DFT results

rhombohedral AuCa$_{2}$N in R3m, no. 160; r2SCAN; mean atomic volume: 20 A^3/atom [observed: AuCa2N (Cmcm): volume = 19.89 Å³/atom (diffraction)]
monoclinic La$_{8}$PdZn$_{2}$ in C2/m, no. 12; r2SCAN; density of electronic states at ε$_{F}$: 0.99 per eV per atom